First-principles data

Q: What does hybrid DFT (HSE06) give for kesterite Ag2ZnSiS4?
A: The computed band gap is 2.8 eV.
Measurements on Ag2ZnSiS4 (monoclinic, Pc) find a band gap of 3.28 eV (direct).

Q: What does DFT (PBEsol) give for Nb4W (R-3m, rhombohedral) (remark: without LO-TO splitting)?
A: The ω_max(Γ) is 223 cm^-1.

Task: estimate the hybrid DFT (HSE06) result for Cd3Se2Te (P3m1) (-1.5% biaxial strain in the (0001) plane).
Answer: atomic volume 30 Å3/atom

Q: What does DFT (PBEsol) give for Mo2Ru3Ag2Rh (Amm2, orthorhombic) (at the lattice parameters of Mo2Ru3Ir2Rh)?
A: The electronic DOS in a window of about ±0.2 eV centered on the Fermi energy is 0.682 states/eV per atom.

Task: estimate the DFT (r2SCAN) result for Rb2LiTcO4 (I-4, tetragonal).
Answer: formation energy -1.8 eV per atom

Task: estimate the DFT (r2SCAN) result for Hf2C (R-3m, rhombohedral).
Answer: electronic DOS in a window of about ±0.2 eV centered on the Fermi energy 0.582 states/eV per atom, mean Fermi speed 3.929 10⁵ m/s, polycrystalline shear modulus in the Voigt-Reuss-Hill approximation 55.51 GPa, Young's modulus (Voigt–Reuss–Hill average) 147.2 GPa, single-crystal elastic constant C11 300.5 GPa and single-crystal elastic constant C12 72.48 GPa

Task: estimate the PET-OMat-S (machine-learned potential) result for Ru3RhAl4 (Cmmm, orthorhombic).
Answer: atomic volume 14 Å3/atom

Task: estimate the DFT (PBEsol) result for Hf2Ge (I4/mcm) (-1% biaxial strain in the (001) plane).
Answer: atomic volume 19 Å3/atom

Q: What does LAK give for BaGe2O3 (Imma)?
A: The hole effective mass (harmonic mean over directions) is 0.513 m_e.

Q: What does DFT (r2SCAN) give for TaW2ReP4 (P-6m2, hexagonal) (remark: doubtful)?
A: The e-ph resistivity at room temperature (I ∥ c) is 41.88 μΩ·cm.

Task: estimate the PET-MAD-S 1.6 (machine-learned potential) result for Hf4RhAg (P4/mmm, tetragonal).
Answer: formation energy -0.4 eV per atom

Q: What does HISS give for BaNiPF (P4/nmm, tetragonal) ((001) in-plane biaxial strain of +0.8%)?
A: The electronic DOS in a window of about ±0.2 eV centered on the Fermi energy is 0.271 states/eV per atom.

Task: estimate the PET-OMAD-S (machine-learned potential) result for W3TiV2C6 (P3m1, trigonal).
Answer: lowest optical-branch frequency at the BZ center (negative for an imaginary mode) 57.07 cm^-1

Task: estimate the hybrid DFT (HSE06) result for Na2TlPSe4 (I-42m).
Answer: theoretical density 4.300 g/cc, mean nearest-neighbour distance 2.530 angstrom, a-axis lattice constant 7.442 angstrom, c 8.328 angstrom and average Se-site bond length (first coordination sphere) 2.204 angstrom

Task: estimate the HSEsol result for Sc3ZnAl2 (P4/mmm).
Answer: atomic volume 19 Å3/atom

Task: estimate the r2SCAN0 result for Mg4SSe2Te (C2/m, monoclinic).
Answer: computed band gap 2.8 eV

Task: estimate the MACE-MPA-0 (machine-learned potential) result for KSr2InBr6 (R3, rhombohedral).
Answer: bulk modulus 18 GPa

Q: What does DFT (r2SCAN) give for Sc2O (Fddd, orthorhombic)?
A: The computed band gap is 0.0 eV.

Task: estimate the hybrid DFT (HSE06) result for YLu3S8 (P1) (on the lattice of YSc3S8).
Answer: computed band gap 2.6 eV

Q: What does AM05 give for MnRhPtGa (F-43m, cubic) (remark: doubtful: it includes the strain energy of another functional's geometry)?
A: The formation energy is -0.5 eV per atom.

Q: What does DFT (r2SCAN) give for SnSi3 (R3m, rhombohedral)?
A: The theoretical density is 3.581 g/cc, the mean nearest-neighbour distance is 2.416 angstrom, the a-axis lattice constant is 4.046 angstrom, the c is 19.92 angstrom and the average Sn-site bond length (4 nearest neighbors) is 2.549 angstrom.

Q: What does DFT (r2SCAN) give for Ba5Ga (P4/mmm, tetragonal)?
A: The c-axis resistivity–mean free path product is 44.16 10⁻¹⁶ Ω m².

Task: estimate the SevenNet-l3i5 (machine-learned potential) result for SrAgIn2Ge (I4mm, tetragonal).
Answer: polycrystalline shear modulus in the Voigt-Reuss-Hill approximation 9.36 GPa, Young's modulus (Voigt–Reuss–Hill average) 26.24 GPa, single-crystal elastic constant C11 54.12 GPa, single-crystal elastic constant C12 36.35 GPa, single-crystal elastic constant C13 38.64 GPa and single-crystal elastic constant C33 70.17 GPa

Q: What does DFT (PBEsol) give for antiperovskite La3InN (Pm-3m)?
A: The atomic volume is 26 Å3/atom.
Experiment gives it a volume of 26.96 Å³/atom (diffraction).

Q: What does DFT (PBEsol) give for RbAgPo (P4/nmm, tetragonal)?
A: The formation energy is -0.4 eV per atom.

Q: What does DFT (PBEsol) give for Ti2Pt2Ni2InAl (P-4m2, tetragonal)?
A: The lowest optical-branch frequency at the BZ center (negative for an imaginary mode) is 63.39 cm^-1.

Task: estimate the hybrid DFT (HSE06) result for Fr2TlInCl6 (Fm-3m, cubic).
Answer: electron band mass 0.39 m_e

Q: What does PBEsol+DMFT give for ZrNiGe (P4/nmm, tetragonal)?
A: The max. long-lived d moment (PM state) is 0.117 μ_B, the maximum instantaneous local moment of a d shell is 1.006 μ_B and the quasiparticle mass renormalisation is 1.309.

Q: What does MACE-MPA-0+D3(BJ) (machine-learned potential) give for Sr2CdI6 (P-31m) (at 1.5 GPa) (remark: without LO-TO splitting)?
A: The ω_max(Γ) is 142 cm^-1.

Q: What does vdW-DF3-opt1 give for Sr2LiSi (Amm2) (remark: doubtful: it includes the strain energy of another functional's geometry)?
A: The formation energy is -0.2 eV per atom.

Q: What does hybrid DFT (HSE06) give for Mn2OsSn (F-43m, cubic)?
A: The magnetization M is 2.0 μ_B/atom.

Task: estimate the MS2 result for Nb2B3 (Imm2).
Answer: atomic volume 11 Å3/atom